With DFT-r2SCAN, we obtain for layered perovskite Sr2Nb2O7 (Cmc21) (remark: with the DFT code's ε∞) a total (electronic + ionic) dielectric constant of 47.7. When it is measured, the static permittivity is 48 (at 10 kHz).
Calculations on B4C (Cm) with r2SCAN+D3 yield a longitudinal sound speed of 14.4 km s⁻¹, a speed of sound (shear) of 9.13 km s⁻¹ and a T_Debye of 1546 K. In the lab, B4C (R-3m) shows a transverse speed of sound of 8.897 km/s (polycrystal, ultrasonic) and a Debye temperature of 1370 K (calorimetric). In the lab, B4C (rhombohedral, R-3m) shows a longitudinal speed of sound of 13780 m/s (300 K, near B4C).
With revPBE+D3, we obtain for ZB GaAs (remark: of the electrons alone, at long wavelengths) an index of refraction (n) of 3.63 and a n_max − n_min of 0.000. As measured, GaAs (F-43m) has a refractive index of 3.3 (zincblende, 300 K).
Calculations on B2 MgAg (Pm-3m) with PBE0 yield a compression modulus of 64 GPa. As measured, it has a bulk modulus of 66.2 GPa (beta', single crystal, 250 K, from single-crystal elastic constants).
Calculations on MnPS3 (C2/m) with PBE+D3 (remark: D3 may have made this false) yield a spin magnetic moment of Mn of 4.10 μB. In experiments on it, the ordered moment is 4.43 μB (for Mn, by neutron diffraction).
Calculations on D022 VAl3 with r2SCAN-L yield a unit-cell edge length a of 3.735 Å and a c-axis lattice parameter of 8.217 Å. Experimentally, VAl3 (I4/mmm) has a = 3.78, c = 8.33 Å (D0_22).
Calculations on UN (Fm-3m) with r2SCAN-L yield a V/N of 14.9 Å3/atom. When it is measured, the volume is 14.56 Å³/atom (diffraction).
With B3LYP, we obtain for σ-Ta2Al a unit-cell edge length a of 9.989 Å and a c-axis lattice parameter of 5.228 Å. Measurements on Ta2Al (P42/mnm) find a = 9.828, c = 5.232 Å (Nb2Al type).
Calculations on calcite CaCO3 with r2SCAN+rVV10 yield an isotropic modulus of rigidity of 33.6 GPa, a polycrystalline elastic modulus E of 89.4 GPa, a ν (polycrystalline) of 0.328, a C11 of 165 GPa, a C12 of 70.0 GPa and a C13 of 64.6 GPa. As measured, it has a shear modulus of 31.74 GPa (calcite, 298 K, Hill average of single-crystal stiffnesses, ultrasonic pulse), a Young's modulus of 85 GPa (calcite), a Poisson's ratio of 0.317 (calcite), a C11 of 149.4 GPa (calcite), a C12 of 57.1 GPa (calcite, single crystal, 298 K) and a C13 of 53.32 GPa (calcite, single crystal, 348 K).
With r2SCAN0, we obtain for LiIO3 (P63) a unit-cell edge length a of 5.449 Å and a c-axis lattice parameter of 5.092 Å. In experiments on it, a = 5.481, c = 5.171 Å (α, single crystal).
Calculations on olivine LiMnPO4 with r2SCAN+rVV10 yield a formation energy of -2.47 eV/atom.
With LAK, we obtain for monoclinic Cu2GeS3 (Cc) (on the r2SCAN structure) a computed band gap E_g of 0.63 eV. As measured, Cu2GeS3 (Cc) has a band gap of 1.59 eV (exciton photoluminescence).